Simulation summary

- Co1 Hf3 [Cmcm, No. 63], V_Co⁰ defect, 24-atom host supercell, Co-rich regime: DFT-r2SCAN formation energy 1.38 eV
- O1 Sn2 Ti6 [Fm-3m, No. 225]: PBEsol+DMFT largest lasting moment of a d shell in the paramagnet 0.335 μB, largest instantaneous moment of a d shell 1.684 μB, mass enhancement of the quasiparticles 1.405
- C4 Mo1 Ta4 [I4/m, No. 87]: PET-OMAD-S (machine-learned potential) formation energy -0.63 eV per atom
- O2 Ru1 [C2/m, No. 12]: vdW-DF-C09 volume 11.0 Å³ per atom; vs measured: O2 Ru1 (P42/mnm): volume = 10.45 Å³/atom (diffraction)